Calculations on Ni9CdIn2 (P-3m1) with LDA (remark: doubtful: it includes the strain energy of another functional's geometry) yield an enthalpy of formation of 0.00 eV/atom.

With r2SCAN-L, we obtain for orthorhombic InAl2PAs2 (Immm, No. 71) an electronic DOS in a window of about ±0.2 eV centered on the Fermi energy of 0.351 states/eV per atom.

With r2SCAN, we obtain for CoGe (Pnma) (-3% biaxial strain in the (010) plane) an electronic DOS in a window of about ±0.2 eV centered on the Fermi energy of 0.774 states/eV per atom, an E(ε) − E(0) of 10.30 meV/atom and an average of the two in-plane principal stresses (tension taken as positive) of -3.106 GPa.

Calculations on tetragonal NiNbAl2 (P4/mmm, No. 123) with PBEsol yield an enthalpy of formation of -0.42 eV/atom.

Calculations on monoclinic BaP3 (C2/m, No. 12) (+1% biaxial strain in the (100) plane) with PET-OMat-S (machine-learned potential) yield a volume of 25.7 A^3/atom.

Calculations on Al5PAsSb3 (R3m) with PBEsol yield a stiffness matrix element C13 of 33.23 GPa, a stiffness matrix element C33 of 121.0 GPa, a stiffness matrix element C44 of 28.66 GPa, a ν (Hill average) of 0.272, a Vickers hardness (empirical model) of 4.940 GPa and a longitudinal sound speed in the polycrystalline material of 5.196 km/s.

Calculations on monoclinic Na2TiCrTe4 (P2/m, No. 10) with r2SCAN (remark: without LO-TO splitting) yield a maximum zone-center phonon frequency (no LO-TO splitting) of 237 1/cm.

Calculations on hexagonal Fe3Ni3Sb2As (P-6, No. 174) with optB88-vdW (remark: not the ground state) yield a total magnetic moment per atom of 0.77 μ_B/atom.

Calculations on orthorhombic NaAgSe (Cmme, No. 67) with PBEsol (remark: without LO-TO splitting) yield a maximum zone-center phonon frequency (no LO-TO splitting) of 248 1/cm.

Calculations on cubic ScRhS (F-43m, No. 216) with r2SCAN0 yield a theoretical minimum direct energy gap of 1.214 eV.

With HSE06, we obtain for monoclinic NaCP (Cc, No. 9) a directionally averaged hole effective mass (harmonic mean) of 3.113 m_e.

With PET-OMAD-S (machine-learned potential), we obtain for orthorhombic Mg6CuAl (Amm2, No. 38) an enthalpy of formation of 0.04 eV/atom.

Calculations on hexagonal CsPbCO3F (P-6m2, No. 187) (+0.5% biaxial strain in the (0001) plane) with PBEsol+SOC yield a theoretical band gap of 2.79 eV. In the lab, unstrained CsPbCO3F (P-6m2) shows a band gap of 4.1 eV (experimental value quoted from Tran et al. 2014).

With PET-OMAD-S (machine-learned potential), we obtain for tetragonal In4AsSb3 (P-4m2, No. 115) (remark: without LO-TO splitting) a maximum zone-center phonon frequency (no LO-TO splitting) of 194 1/cm.

With HSE06, we obtain for cubic CsHgCl3 (remark: without LO-TO splitting) a maximum zone-center phonon frequency (no LO-TO splitting) of 197 1/cm.

With r2SCAN, we obtain for orthorhombic InGaS2 (Pmn2_1, No. 31) (-2.4% uniaxial strain along [010], other dimensions held) a theoretical band gap of 2.35 eV.